Simulation summary

Formula; Space group; Case; Functional; Remark; Result; measured
rock-salt SnTe; Fm-3m; -0.8% uniaxial strain along [001]; DFT-r2SCAN; -; V/N 32.1 Å³/atom; unstrained SnTe (Fm-3m): volume 31.55 Å³/atom (diffraction)
ZrPt2Ni; I4/mmm, #139; -; DFT-HSE06; -; θ_D from elastic constants 341.0 K; -
Sc2RhCu; Fm-3m, #225; -; DFT-PBEsol; -; K_0 124 GPa; -
PbHfSiO5; C2/c; on the lattice of CaHfSiO5; DFT-HSE06; -; "calculated minimum direct band gap 4.724 eV; hole effective mass m_h* harmonically averaged over directions 1.000 m₀"; -
Fe2AlB2 MAB phase; -; -; DFT (LDA); -; magnetic moment per atom 0.41 μ_B/atom; saturation moment per atom 0.5 μB (orthorhombic AlFe2B2 type, powder, SQUID magnetometry)
Pb2HfTiO6; P4/mmm, #123; P4/mmm ordering, 67% unlike pairs; PBEsol+U; doubtful: it includes the strain energy of another functional's geometry; relative energy vs. Fm-3m ordering 8.168 meV atom⁻¹; -
HfZr3S8; C2/m, #12; [010], [100] shear strain component = +3.6%; DFT (LDA); -; calculated band gap E_g 0.66 eV; -
Ge7Se6Te; C2/m, #12; -; DFT-r2SCAN; -; E_f -0.11 eV per atom; -
Sn2SeTe; -; two-dimensional (2D) nanosheet; GW (G0W0 from r²SCAN); -; calculated minimum direct band gap 1.678 eV; -
α-gallium sesquioxide; R-3c, #167; (10-10)-plane biaxial strain: -2.4%; DFT-r2SCAN; -; electron band mass 0.26 m₀; Ga2O3 (alpha (corundum, rhombohedral), R-3c): electron mass 0.316 m_e (film, along c, infrared ellipsometry)
C20H20F6O4PS12; P-1, #2; under 6 GPa pressure; vdW-DF2; -; V/N 10.2 Å³/atom; C20H20F6O4PS12 (P-1) at ambient pressure: volume 12.20 Å³/atom (293 K, diffraction)
PdCu2Cd2; R-3m; -; DFT (LDA); -; E_f -0.06 eV per atom; -